DFT results

According to r²SCAN+U fit to orders, V5O8 [Pbca] (transition: Curie) has a paramagnetic Curie temperature θp by total-energy mapping of magnetic orders of 356 K.
According to DFT-r2SCAN, monoclinic Co6BeSi12 [C2/m, monoclinic] has a V/N of 12.0 Å³/atom.
According to r²SCAN+U, CaCuO2 [P6122] has a net magnetization of 0.00 μ_B/atom.
At the r²SCAN+rVV10 level, cubic Ca3CdSe4 [Pm-3m, cubic] shows a modulus of rigidity of 35 GPa and a Young's modulus E of 88 GPa.
At the r²SCAN+rVV10 level, triclinic MoMn3As3 [P-1, triclinic] shows a V/N of 16.6 Å³/atom.
According to r²SCAN+U+rVV10, Y2CoSnO6 [R3] has a V/N of 12.5 Å³/atom.
At the r²SCAN+U level, orthorhombic BeMnO2 [Pna21, orthorhombic] shows a V/N of 9.6 Å³/atom.
According to DFT-r2SCAN, monoclinic YMo2N3 [C2/m, monoclinic] has a net magnetization of 0.00 μ_B/atom.
According to r²SCAN+rVV10, monoclinic InTaS4 [P2/c, monoclinic] has a theoretical density of 5.32 g/cc, an energy relative to the most stable decomposition products of 72 meV atom⁻¹ and a cohesive energy of the solid of 4.76 eV atom⁻¹.
According to r²SCAN+DMFT at 600 K, paramagnetic, Mo2Si2O7 [P21/c] (double counting: following, bands: r2scan, kelvin: 600) has a PM-phase electronic gap within DMFT of 2.9 eV, a largest dynamically screened local magnetic moment along a single axis in the paramagnetic phase (DMFT) of 2.85 μ_B and a largest unscreened (instantaneous) local moment along one axis within DMFT of 2.98 μ_B.
According to r²SCAN+rVV10, trigonal In2SiTe5 [P-3m1, trigonal] has a V/N of 32.4 Å³/atom.
According to r²SCAN+U, triclinic Ni2IrO5 [P-1, triclinic] (remark: the magnetic order is undecided) has a max. atomic moment of 1.72 μ_B, a net magnetization of 0.13 T and a magnitude of the spin polarisation P at the Fermi energy of 100 %.
At the DFT-r2SCAN level, monoclinic Ca3TiO5 [P21/m, monoclinic] shows a V/N of 14.2 Å³/atom.
At the DFT-HSE06 level, Al2WO6 [P42/mnm] shows a calculated min. direct gap of 3.14 eV, a theoretical density of 6.43 g/cc and an energy relative to the most stable decomposition products of 42 meV atom⁻¹.
At the r²SCAN+U level, monoclinic Ni7Fe22O40 [P2, monoclinic] shows a max. atomic moment of 3.97 μ_B, a net magnetization of 0.00 T and an E(lowest non-FM order) − E(FM) of -220 meV per magnetic atom.
According to DFT-r2SCAN, tetragonal VFe4Co [P4/mmm, tetragonal] has a max. atomic moment of 2.96 μ_B, a net magnetization of 1.71 T and a magnitude of the spin polarisation P at the Fermi energy of 22 %.
At the DFT-HSE06 level, AlOsO4 [P-421m] shows a calculated E_gap of 1.54 eV.
According to DFT-HSE06, SrLaFe3O7 [P21] has a max. atomic moment of 3.74 μ_B, a net magnetization of 0.00 T and an E(lowest non-FM order) − E(FM) of -162 meV per magnetic atom.
At the r²SCAN+U level, monoclinic Co2V2O7 [C2/c, monoclinic] shows a V/N of 13.4 Å³/atom. When Co2V2O7 (P21/c) is measured, the volume is 11.71 Å³/atom (diffraction).
At the DFT-r2SCAN level, trigonal TiAg [P-3m1, trigonal] shows a heat of formation of 0.06 eV atom⁻¹. Measurements on TiAg (P4/nmm) find a formation enthalpy of -3.199 kJ/mol (powder, direct synthesis calorimetry).
According to r²SCAN+U, tetragonal Cu4Fe2O5 [I-42d, tetragonal] has a heat of formation of -0.85 eV atom⁻¹.
According to DFT-r2SCAN, orthorhombic V14Fe3B2 [Cmmm, orthorhombic] has a bulk modulus B of 172 GPa.
According to DFT-r2SCAN, Zr3Ni4Bi4 [I-42m] has a heat of formation of -0.44 eV atom⁻¹.
At the DFT-r2SCAN level, monoclinic Cu3HfO5 [C2, monoclinic] shows a V/N of 11.0 Å³/atom.